r2SCAN run on LiSi6As3 in C2/m finished: calculated VBM–CBM gap = 0.00 eV
HSE06 run on Ca3AsN in P63/mmc finished: calculated VBM–CBM gap = 1.19 eV
HSE06 run on CsTlTi2O5 in Cm, #8 finished: calculated VBM–CBM gap = 4.23 eV
PBE run on ZnPdCl5 in I-4, #82 finished: calculated VBM–CBM gap = 0.00 eV
HSE06 run on TlReO4 in Cmc21, #36 finished: calculated VBM–CBM gap = 4.46 eV
PBEsol run on Ba2Ge3Te in P21/m, #11 finished: calculated VBM–CBM gap = 0.00 eV
HSE06 run on LiCa3NbN4 in C2/c, #15 finished: calculated VBM–CBM gap = 1.99 eV
HSE06 run on TlAgSe in Pnma, #62 finished: calculated VBM–CBM gap = 1.15 eV
r²SCAN+rVV10 run on Re3SnAs6 in I4/mmm, #139 finished: calculated VBM–CBM gap = 0.17 eV
PBE run on InNb2HTe4 in R3m, #160 finished: calculated VBM–CBM gap = 0.00 eV
HSE06 run on NaLaSe2 in R-3m finished: calculated VBM–CBM gap = 2.89 eV
HSE06 run on sulvanite-type Cu3TaS4 in P-43m finished: calculated VBM–CBM gap = 2.93 eV; vs measured: band gap = 2.75 eV (sulvanite)
HSE06 run on CsBiGe2O6 in Pm finished: calculated VBM–CBM gap = 4.68 eV
HSE06 run on CaCdF4 in R-3m finished: calculated VBM–CBM gap = 6.11 eV
HSE06 run on Pb2MgTeO6 in R-3 finished: calculated VBM–CBM gap = 4.18 eV
HSE06 run on Ag2MgTe2 in P-3m1, #164 finished: calculated VBM–CBM gap = 1.31 eV
HSE06 run on β-Al2TiO5 in Cmcm, #63 finished: calculated VBM–CBM gap = 4.75 eV
HSE06 run on Ba3Zr2Te2S5 in I4/mmm, #139 finished: calculated VBM–CBM gap = 0.90 eV
HSE06 run on RbNa(IO3)2 in P21/c finished: calculated VBM–CBM gap = 5.31 eV
HSE06 run on ZnGaSbTe in R3m finished: calculated VBM–CBM gap = 1.31 eV
PBEsol run on Ac2C2I in P3121 finished: calculated VBM–CBM gap = 0.00 eV
r2SCAN run on tetragonal zircon BiVO4 finished: calculated VBM–CBM gap = 2.87 eV
r2SCAN run on BaZnH4 in F-43m, #216 finished: calculated VBM–CBM gap = 2.83 eV
r2SCAN run on Mg4BeSi10O25 in Ccc2, #37 finished: calculated VBM–CBM gap = 5.69 eV
HSE06 run on Ba(SeH)2 in P-1, #2 finished: calculated VBM–CBM gap = 4.16 eV
HSE06 run on tetradymite-type Sb2Te2Se finished: calculated VBM–CBM gap = 0.35 eV; vs measured: band gap = 0.34 eV (296 K, optical transmission)
HSE06 run on MgZnGeSe4 in I-4, #82 finished: calculated VBM–CBM gap = 2.87 eV
r2SCAN run on TiMn2B4 in Immm, #71 finished: calculated VBM–CBM gap = 0.00 eV
HSE06 run on ordered Ba0.75Ca0.25TiO3 in Amm2, #38 finished: calculated VBM–CBM gap = 3.46 eV
HSE06 run on CuNbCl6 in P1, #1 finished: calculated VBM–CBM gap = 1.85 eV
HSE06 run on In2O2(CO3) in Cmcm finished: calculated VBM–CBM gap = 3.13 eV
r²SCAN+D4 run on BN in P63/mmc, #194 finished: calculated VBM–CBM gap = 4.09 eV; vs measured: band gap = 6.4 eV (hexagonal, approximate)